Task: estimate the HSE06 result for a (001) slab of ferropseudobrookite (FeO$_{5}$Ti$_{2}$) (d$_{slab}$ = 5.0 Å).
Answer: highest spin magnetic moment among all atomic sites 3.531 μB

Q: What does HSE06 give for Cs2Rh2NiS4 in Fmmm?
A: The highest spin magnetic moment among all atomic sites is 0.714 μB.

Q: What does r2SCAN+rVV10 give for FeO$_{6}$Pb$_{2}$Ta in Amm2, #38 (remark: not the ground state)?
A: The highest spin magnetic moment among all atomic sites is 4.003 μB.
Measurements on FeO6Pb2Ta (alloy, R3m) find an ordered moment of 3.08 μB (for Fe, 10 K, neutron powder diffraction).

Q: What does r2SCAN give for Hf replacing Nb in NbO$_{5}$V in Pnma, #62 (1 in every 4 substituted)?
A: The highest spin magnetic moment among all atomic sites is 0.269 μB.

Task: estimate the HSE06 result for Cu$_{4}$MnSe$_{4}$ in I-42m, #121.
Answer: highest spin magnetic moment among all atomic sites 4.127 μB

Q: What does HSE12s give for Bi$_{2}$INdO$_{4}$ in P4/mmm, #123?
A: The highest spin magnetic moment among all atomic sites is 2.849 μB.

Q: What does HSE06 give for HfO$_{4}$V in Pmc2$_{1}$, #26?
A: The highest spin magnetic moment among all atomic sites is 1.037 μB.

Task: estimate the r2SCAN result for Ir replacing Sb (site 1 of 2) in Ca$_{2}$O$_{7}$Sb$_{2}$ in Imma, #74 (1 in every 8 substituted) (remark: doubtful: differences from other cells or methods may come from unequal k-meshes, smearings or other settings).
Answer: highest spin magnetic moment among all atomic sites 0.973 μB

Task: estimate the r2SCAN result for Br$_{4}$Mo in C2/m, #12.
Answer: highest spin magnetic moment among all atomic sites 0.826 μB

Task: estimate the PBEsol result for PtNi3O6 in R3.
Answer: highest spin magnetic moment among all atomic sites 1.258 μB

Q: What does r2SCAN+rVV10 give for Bi$_{2}$CaMn$_{2}$ in P-3m1, #164?
A: The highest spin magnetic moment among all atomic sites is 4.428 μB.
As measured, Bi2CaMn2 (P-3m1) has an ordered moment of 3.85 μB (trigonal CaAl2Si2-type, for Mn, neutron diffraction).

Task: estimate the r2SCAN result for a (100)-oriented Cr$_{4}$Fe$_{5}$ surface in I4/mmm, #139 (d$_{slab}$ = 8.3 Å) (remark: doubtful: the cells may be in different spin or electronic states, so their differences needn't come from the stated change).
Answer: highest spin magnetic moment among all atomic sites 3.572 μB